{"formula": "trigonal CGeSi₂", "sg": "P3m1, no. 156", "case": "(11-20) slab, 8.7 Å slab", "xc": "PBE+D3(BJ)", "electron affinity (EA) [eV]": 4.43}
{"formula": "trigonal ordered MoSe₁.₅Te₀.₅", "sg": "P3m1, no. 156", "case": "P dopant on a Te site, 1 in every 4 substituted", "xc": "PBE+D3(BJ)", "a [Å]": 3.318, "c [Å]": 12.77, "mean dopant–neighbour distance over the 3 closest atoms [Å]": 2.401, "relative change in volume per atom [%]": -2.267}
{"formula": "rhombohedral Hf₃SSe₅", "sg": "R3, no. 146", "xc": "HSE06@PBE", "computed smallest direct gap [eV]": 2.110}
{"formula": "chalcopyrite-type Sb₂SnZn", "case": "(110) slab, 8.9 Å slab", "xc": "r2SCAN", "average nearest-neighbour interatomic distance [Å]": 2.681, "slab thickness d between the centres of the outermost atoms [Å]": 7.292, "shortest nearest-neighbor distance [Å]": 2.612}
{"formula": "monoclinic ordered Mg₀.₅Zn₀.₅I₂", "sg": "P2/m, no. 10", "xc": "PET-MAD-S 1.6+D3(BJ) (machine-learned potential)", "highest Gamma-point phonon wavenumber of the calculated cell [1/cm]": 252.1, "enthalpy of mixing ΔH_mix from the P-3m1 end members MgI₂ and ZnI₂ [meV/atom]": 2.947}
{"formula": "trigonal ordered Si₀.₅Ge₀.₂₅Sn₀.₂₅", "sg": "P3m1, no. 156", "case": "Ga dopant on a Si site (next to 1 Si and 3 Sn), 1 in every 18 substituted", "xc": "PBE", "remark": "doubtful", "total magnetization of the cell [Bohr magnetons]": 0.496, "largest local magnetic moment (spin contribution) [Bohr magnetons]": 0.041}
{"formula": "Zn2SO", "sg": "P-4m2", "xc": "AM05", "G_H [GPa]": 36.22, "Young's modulus (Voigt–Reuss–Hill average) [GPa]": 96.95, "enthalpy of mixing ΔH_mix from the F-43m end members ZnO and ZnS [meV/atom]": 96.40, "VRH Poisson's ratio": 0.338, "polycrystalline longitudinal sound velocity [km s⁻¹]": 5.525, "v_t (polycrystal) [km s⁻¹]": 2.731}
{"formula": "hexagonal Au₅K", "sg": "P6/mmm, no. 191", "case": "Ba dopant on a K site, 1 in every 6 substituted", "xc": "PET-MAD-S 1.6 (machine-learned potential)", "substitution energy [eV]": -1.57}
{"formula": "Cd2SbPS6", "case": "neutral Cd vacancy in a sheet, 30-atom cell", "xc": "PBEsol", "remark": "doubtful", "workfunction [eV]": 6.33}
{"formula": "corundum-type In₂O₃", "lab value": "band gap 3.0 eV (corundum type, approximate)", "xc": "r2SCAN", "computed largest spacing between adjacent energy levels near the Fermi level [eV]": 1.790, "computed energy gap between occupied and unoccupied states [eV]": 1.790}
{"formula": "monoclinic ordered Ga₀.₇₅Al₀.₂₅As₀.₇₅Sb₀.₂₅", "sg": "Pm, no. 6", "xc": "HSE03", "computed largest spacing between adjacent energy levels near the Fermi level [eV]": 0.394, "computed energy gap between occupied and unoccupied states [eV]": 0.394}
{"formula": "trigonal PtS₂Se₂Sn", "sg": "P3m1, no. 156", "case": "Sb dopant on a S site (site 2 of 2), 1 in every 8 substituted", "xc": "LDA", "remark": "doubtful", "total magnetization of the cell [Bohr magnetons]": 0.001, "largest local magnetic moment (spin contribution) [Bohr magnetons]": 0.000}
{"formula": "AlB2-type B₂Lu", "sg": "P6/mmm, no. 191", "lab value": "volume 11.26 Å³/atom (diffraction)", "xc": "r2SCAN", "V/N [Å³/atom]": 11.2}
{"formula": "Ti2Mo2CN", "sg": "I-4m2", "xc": "PBEsol", "E_form [eV atom⁻¹]": -0.69}
{"formula": "BiSeCl", "sg": "Pnma", "xc": "LDA", "remark": "doubtful: it includes the strain energy of another functional's geometry", "E_form [eV atom⁻¹]": -0.72}
{"formula": "trigonal BaO₉Sn₃Sr₂", "sg": "P-3m1, no. 164", "xc": "rigid-ion Morse (force field)", "Debye temperature (elastic) [K]": 517.2}
{"formula": "PbTh", "case": "(11-20) slab, thickness ~9 Å, Sn replacing the outermost Pb atoms", "xc": "r2SCAN", "mean density of states in a window of roughly ±0.2 eV centred on E_F [states/eV per atom]": 0.711}
{"formula": "rhombohedral ordered Ga₀.₅Al₀.₅Sb", "sg": "R3m, no. 160", "case": "(11-20) slab, 8.6 Å slab", "xc": "PBE", "IP [eV]": 4.54}
{"formula": "ordered Sn₀.₅Ge₀.₅C", "case": "neutral C monovacancy (next to 2 Ge and 1 Sn) in a sheet, pure-element reservoirs, 32-atom supercell", "xc": "MACE-MPA-0 (machine-learned potential)", "ΔE_f [eV]": -0.50}
{"formula": "orthorhombic GeO₄Zr", "sg": "Cmmm, no. 65", "xc": "LDA", "static k value": 22.4}
{"formula": "orthorhombic ordered PtGe₀.₅Si₀.₅", "sg": "Pmn2₁, no. 31", "case": "(100) slab, 5.4 Å slab", "xc": "r2SCAN", "mean density of states in a window of roughly ±0.2 eV centred on E_F [states/eV per atom]": 0.446}
{"formula": "orthorhombic C₂Y", "sg": "Immm, no. 71", "case": "Hf dopant on an Y site, +1% biaxial strain in the (100) plane, 1/8 doping", "xc": "r2SCAN", "mean density of states in a window of roughly ±0.4 eV centred on E_F [states/eV per atom]": 0.257}
{"formula": "Al2B3As5", "sg": "Cm", "case": "C substituting for As (site 4 of 5), 1 in 15", "xc": "PBEsol", "a [Å]": 6.112, "b [Å]": 3.529, "c [Å]": 15.27, "mean dopant–neighbour distance over the 4 closest atoms [Å]": 1.799, "relative change in volume per atom [%]": -4.949}
{"formula": "hexagonal ReSiTi", "sg": "P-62m, no. 189", "case": "neutral Re on the Si site (6-fold site), 27 atoms per supercell", "xc": "PBE", "mean density of states in a window of roughly ±0.4 eV centred on E_F [states/eV per atom]": 0.391}
{"formula": "tetragonal ordered InSb₀.₅As₀.₅", "sg": "P-4m2, no. 115", "case": "Al dopant on an In site, 1 in every 16 substituted", "xc": "PBEsol", "substitution energy [eV]": -0.21}
{"formula": "hexagonal AlCOSc", "sg": "P6₃mc, no. 186", "case": "neutral H interstitial, 32 atoms per supercell", "xc": "PBEsol", "remark": "doubtful", "total magnetization of the cell [Bohr magnetons]": 0.188, "largest local magnetic moment (spin contribution) [Bohr magnetons]": 0.030}
{"formula": "cubic Li₃Pb", "sg": "Fm-3m, no. 225", "case": "neutral Pb monovacancy, 32-atom supercell, Pb-rich conditions", "xc": "LAK", "remark": "doubtful: it includes the strain energy of another functional's geometry", "ΔE_f [eV]": 1.64}
{"formula": "ZrTiSi2", "sg": "Pmn21", "case": "Hf substituting for Ti, 1 in 8", "xc": "PBE", "mean density of states in a window of roughly ±0.4 eV centred on E_F [states/eV per atom]": 0.376}
{"formula": "monoclinic Sb₂Ta", "sg": "C2/m, no. 12", "xc": "PBEsol", "shortest nearest-neighbor distance [Å]": 2.785}
{"formula": "NiFe", "sg": "P4/mmm", "lab value": "Fe0.5Ni0.5 (alloy, Fm-3m): saturation moment per atom 1.56 μB (single crystal, 300 K, disordered, volume magnetization)", "xc": "PBE", "net magnetic moment μ [μB per atom]": 1.52}
{"formula": "monoclinic ordered Si₀.₅Ge₂.₅N₄", "sg": "Pm, no. 6", "case": "neutral Si on the Ge site (site 5 of 5), pure-element reservoirs, 28-atom supercell", "xc": "PET-MAD-S 1.6+D3(BJ) (machine-learned potential)", "ΔE_f [eV]": -2.48}
{"formula": "FeCoGaAl", "sg": "P4mm", "case": "Si substituting for Ga, 1 in 8", "xc": "MACE-MPA-0 (machine-learned potential)", "substitution energy [eV]": -0.77}